First-principles data

[PET-OMat-S (machine-learned potential)] Re6PbGeC2 (P4/mmm): average volume per atom = 14 Å3/atom
[HSE03] Hg₂SeTe (#160): calculated band gap = 0.0 eV
[HSE06@PBE] cubic perovskite BaZrO₃, +2.25% uniaxial strain along [001]: calculated min. direct gap = 5.197 eV [expt.: unstrained BaZrO3 (cubic perovskite, Pm-3m): smallest direct gap 4.89 eV (UV-visible transmittance)]
[r²SCAN] AlNi (R-3m): average volume per atom = 12 Å3/atom [expt.: AlNi (Pm-3m): volume 11.96 Å³/atom (diffraction)]
[GGA-PBEsol] In₂GaSb₃ (#156), +1% biaxial strain in the (0001) plane: average volume per atom = 33 Å3/atom
[PET-OMat-S (machine-learned potential)] ZrTi7N4 (Cm), +2% biaxial strain in the (001) plane: energy difference ΔE with respect to the unstrained lattice = 8.652 meV per atom, avg. in-plane stress (+ = tension) = 6.327 GPa
[PW91] high quartz (SiO₂), -2.25% uniaxial strain along [0001], other dimensions held: calculated min. direct gap = 5.963 eV [expt.: unstrained SiO2 (P42/mnm): optical gap 8.75 eV (single crystal, 290 K, optical absorption threshold)]
[PBE+D3] In2GaAlN4 (I-4), +1.5% biaxial strain in the (001) plane: energy difference ΔE with respect to the unstrained lattice = 3.435 meV per atom, avg. in-plane stress (+ = tension) = 2.707 GPa
[vdW-DF-cx] LiSbO₂ (#99) (remark: doubtful: it relaxed to a cell whose proportions differ from the given one's by over 8%): lowest optical-branch frequency at the BZ center (negative for an imaginary mode) = 233.8 cm^-1
[GW (G0W0@PBE)] Sn2Ge2Se3Te (Pm), +1.12% shear strain between [010] and [001] (remark: doubtful: the k-points may have missed a band edge, or a crossing of bands): calculated min. direct gap = 0.966 eV
[GGA-PBEsol] MoO3, sheet, -1% biaxial strain in its plane: ionisation energy = 8.4 eV
[DFT-LDA] VBrCl (#8), at 1 GPa: highest spin moment of any atom = 2.482 μB